DFT results

* rhombohedral KLiTa2O6 (#146): DFT-PBE effective mass of electrons 0.71 m₀
* tetragonal YNbO4 (#115): DFT-PBE cell volume per atom 11.7 A^3/atom [lab value: YNbO4 (C2/c): volume = 12.22 Å³/atom (diffraction)]
* rhombohedral CdHgTe2 (#160): LAK cell volume per atom 37.7 A^3/atom
* GaAl2As3 (Imm2), at 3 GPa: DFT-PBEsol (remark: without LO-TO splitting) highest-frequency Γ mode without LO–TO splitting 373 1/cm
* In2SeS, nanosheet, strained +2% along both in-plane axes: DFT (LDA) min. optical phonon freq. at Γ (imag. as negative) 39.83 1/cm
* trigonal B2NP (#156), -1% (11-20) biaxial strain: DFT (LDA) min. optical phonon freq. at Γ (imag. as negative) 272.9 1/cm
* B2 MgAu: DFT (LDA) cell volume per atom 16.9 A^3/atom [lab value: volume = 17.31 Å³/atom (diffraction)]
* alpha-quartz BeF2 (P3121), +1.5% biaxial strain in the (0001) plane: DFT-PBEsol min. optical phonon freq. at Γ (imag. as negative) 84.78 1/cm, one-third of the trace of the high-frequency dielectric tensor 1.811, static refractive index n(0) averaged over directions 1.346, birefringence Δn (n_e − n_o) 0.001 [lab value: unstrained BeF2 (amorphous): refractive index = 1.275 (at 589 nm)]